Calculated properties

At the DFT-PBEsol level, calcite CaCO3 (R-3c) (+3% uniaxial strain along [0001]) shows a volume of 12.4 Å³/atom. In experiments on unstrained CaCO3 (R-3c), the volume is 12.25 Å³/atom (diffraction). At the vdW-DF-C09 level, Al2NP (R3m) shows a volume of 15.3 Å³/atom. At the optB86b-vdW level, Al5TaTiW (No. 123) shows a volume of 15.8 Å³/atom. At the DFT-PBE level, omega-phase titanium shows a volume of 17.1 Å³/atom. In the lab, Ti (P63/mmc) shows a volume of 17.64 Å³/atom (diffraction).